Calculated properties

crystal; space group; functional; result; expt.
tetragonal rutile SnO2; -; PBE; "shear modulus (Hill average) 84.00 GPa; Young's modulus (Hill average) 216.6 GPa; elastic constant C11 208.8 GPa; elastic constant C12 139.8 GPa; elastic constant C13 127.2 GPa"; shear modulus 101.8 GPa (rutile), Young's modulus 263 GPa (298 K), C11 261.7 GPa (single crystal), C12 177.2 GPa (single crystal), C13 155.5 GPa (cassiterite (rutile structure), 298 K)
CoPtCu; P3m1; PBEsol; "density 13.95 g/cm³; mean distance to the nearest neighbour 2.524 Å; lattice constant a 2.640 Å; lattice constant c 6.263 Å; mean distance from the Pt site to its 12 nearest neighbours 2.637 Å"; -